Computed values

Q: What does RPA@r2SCAN give for dizirconium silicide [I4/mcm]?
A: The formation energy is -0.80 eV/atom.
Experimentally, it has a formation enthalpy of -210 kJ/mol (298 K).

Task: estimate the r²SCAN result for K2GeBr3Cl2I [Cm] (remark: doubtful: it includes the strain energy of another functional's geometry).
Answer: formation energy -1.36 eV/atom

Task: estimate the HSE06 result for intermetallic Co7Ni5 [Pmm2] (remark: doubtful: it includes the strain energy of another functional's geometry).
Answer: formation energy -0.09 eV/atom

Q: What does PBEsol give for ZnCd3STe3 [P3m1]?
A: The formation energy is -0.37 eV/atom.

Task: estimate the OFR2 result for intermetallic V5Pt [C2/m].
Answer: formation energy -0.31 eV/atom

Task: estimate the PBEsol result for ordered Ta0.5Nb0.5Co2 [P-3m1] (P-3m1 chemical order, 62% hetero-pairs).
Answer: formation energy -0.23 eV/atom

Task: estimate the MACE-MPA-0 (machine-learned potential) result for silver zinc gallium sulfide (AgZn2GaS4) [Aem2].
Answer: formation energy -0.64 eV/atom

Task: estimate the PBEsol result for magnesium orthotitanate [P4322].
Answer: formation energy -2.94 eV/atom
Experiment gives Mg2TiO4 (alloy, Fd-3m) a formation enthalpy of -2163 kJ/mol (298 K, quoted from thermochemical tables).

Task: estimate the PBEsol result for AlSiSbN4 [R3].
Answer: formation energy -0.29 eV/atom

Q: What does PBEsol give for iron nickel germanide (Fe2Ni9Ge) [P4/mmm]?
A: The formation energy is -0.15 eV/atom.

Task: estimate the PET-OMAD-S (machine-learned potential) result for intermetallic PtCuAl [Imma].
Answer: formation energy -0.43 eV/atom

Q: What does PBEsol give for intermetallic Au7Ni2In2 [C2/m]?
A: The formation energy is 0.08 eV/atom.

Q: What does r2SCAN+D3(BJ) give for CClSb [I4mm]?
A: The formation energy is 1.11 eV/atom.

Task: estimate the SCAN result for magnesium lanthanum iron oxide (MgLa2FeO6) [C2/m] (remark: doubtful: it includes the strain energy of another functional's geometry).
Answer: formation energy -3.08 eV/atom

Q: What does LDA give for RbTlIn2Cl4 [P2/m] (remark: doubtful: it includes the strain energy of another functional's geometry)?
A: The formation energy is -1.18 eV/atom.

Task: estimate the PET-OMAD-S+D3(BJ) (machine-learned potential) result for Si2HCl5 [P21/c].
Answer: formation energy -1.02 eV/atom

Q: What does PBEsol+D3 give for Rb3SbO4 [Imm2] (remark: doubtful: it includes the strain energy of another functional's geometry)?
A: The formation energy is -1.58 eV/atom.

Task: estimate the OFR2 result for Ge2SiC [R3m].
Answer: formation energy 0.40 eV/atom

Q: What does r²SCAN give for Sc2Ti2WAl3 [I-4m2]?
A: The formation energy is -0.33 eV/atom.

Task: estimate the SevenNet-0 (machine-learned potential) result for intermetallic NiPd3Au3Al [Ama2] (remark: doubtful: it relaxed to a cell whose proportions differ from the given one's by over 8%).
Answer: formation energy -0.32 eV/atom

Task: estimate the HSE06 result for CaSnF6 [Fm-3m] (remark: doubtful: it includes the strain energy of another functional's geometry).
Answer: formation energy -3.21 eV/atom

Task: estimate the RPA@r2SCAN result for SrNiPdGe [P-6m2].
Answer: formation energy -0.52 eV/atom

Q: What does r2SCAN+D3(BJ) give for Ga2O2ClBr [Pmm2]?
A: The formation energy is -1.71 eV/atom.

Q: What does vdW-DF3-opt1 give for zirconium ditelluride [R-3m] (remark: doubtful: it includes the strain energy of another functional's geometry)?
A: The formation energy is -0.90 eV/atom.
Experimentally, ZrTe2 (P-3m1) has a formation enthalpy of -294.1 kJ/mol (powder, 298.15 K, fluorine combustion calorimetry).